Calculated properties

HSE run on ZnMg2O3, film, in (001) orientation,, about 9 Å thick ({110} on the underlying cubic axes) finished: theoretical electronic band gap = 2.75 eV
HSE06@PBE run on ZnSiN2 (space group #160), (11-20) surface, 7.6 Å film finished: theoretical electronic band gap = 2.58 eV
r²SCAN run on Ti6V3WSi6 (space group P312) finished: average volume per atom = 14.5 Å³ per atom
DFT-LDA run on halite (NaCl) finished: ΔE_f = -2.11 eV per atom [measured: formation enthalpy = -411.15 kJ/mol (halite, 298 K)]
HSE06@PBE run on cubic AlN (space group #216), (110) surface, 9.2 Å film finished: theoretical smallest direct gap = 4.285 eV [measured: AlN (F-43m): smallest direct gap = 5.93 eV (film, spectroscopic ellipsometry)]
GGA-PBEsol run on cubic In5AgS8, Zn at the In position (ZnIn) (6-fold site), 20% Zn finished: cell length a = 10.67 Å, average nearest-neighbor distance at the 6-coordinate dopant site = 2.514 Å, lattice volume change on a per-atom basis = -3.870 %
PET-OMAD-S (machine-learned potential) run on TiTaNbC3 (space group I4mm), neutral Ti-on-Ta antisite, 30-atom cell, from the pure elements finished: energy of formation = -0.57 eV
GGA-PBEsol run on Pb3HfZrTiO9 (space group P3m1) (remark: doubtful) finished: electron band mass = 1.39 m₀
GGA-PBE run on AlGa2Sb3 (space group #156), (11-20) surface, 8.8 Å film finished: surface formation energy = 0.47 J m-2
optB88-vdW run on Al3In2ScN6 (space group #157) finished: average volume per atom = 13.1 Å³ per atom
HSE run on NaInSe2 (space group R-3m) finished: theoretical smallest direct gap = 2.188 eV
revPBE run on Ge7Si3 (space group R3m), neutral Ge-on-Si antisite (site 3 of 3), 40-atom cell, Ge-rich (remark: doubtful: it includes the strain energy of another functional's geometry) finished: energy of formation = 0.19 eV
GGA-PBE run on Al2O3 (space group #148), neutral Al vacancy (VAl) (site 1 of 3), 40-atom cell finished: theoretical widest band gap in the vicinity of the Fermi level = 5.426 eV, theoretical HOMO-LUMO gap = 0.000 eV [measured: undoped Al2O3 (phase not stated): band gap = 8.8 eV]
GGA-PBEsol run on Rh2CdO4 (space group #227) finished: ΔE_f = -0.91 eV per atom
PBE+D3 run on Ga4TeSe3 (space group #156), neutral Te vacancy (VTe), 32-atom cell, from the pure elements (remark: doubtful: it includes the strain energy of another functional's geometry) finished: energy of formation = 1.80 eV
GGA-PBEsol run on NiAs, film, in (10-10) orientation,, about 9 Å thick finished: cell length a = 3.601 Å, lattice parameter b = 4.946 Å, mean nearest-neighbour (NN) spacing = 2.362 Å, thickness between the outermost atoms = 8.010 Å